Computed values

## Rh₄V₃CaO₁₂ (space group Im3̄)
PBE+U results
formation energy from the elements: -1.81 eV per atom

## Be₃HgS₂Se₂ (space group P3m1)
WC results
formation energy from the elements: -0.68 eV per atom

## NbCs₂F₆ (space group P3̄m1)
PET-MAD-S 1.6 (machine-learned potential) results
formation energy from the elements: -3.25 eV per atom

## Ta₂LaCaO₆ (space group Fm3̄m)
r²SCAN results
formation energy from the elements: -2.98 eV per atom

## InB₂AsBi₂ (space group Cm)
GGA-PBEsol results
remark: doubtful: it includes the strain energy of another functional's geometry
formation energy from the elements: 0.51 eV per atom

## OsTeSe (space group Pmn21)
MACE-MPA-0 (machine-learned potential) results
formation energy from the elements: -0.10 eV per atom

## Ba₂Si (space group Pnma)
revPBE+D3(BJ) results
remark: doubtful: it includes the strain energy of another functional's geometry
formation energy from the elements: -0.33 eV per atom
experiment: formation enthalpy = -107 kJ/mol (powder, Knudsen effusion vapour pressures)

## PbNbS₂ (space group P6₃/mmc)
PBE+SOC results
remark: doubtful: it includes the strain energy of another functional's geometry
formation energy from the elements: -0.84 eV per atom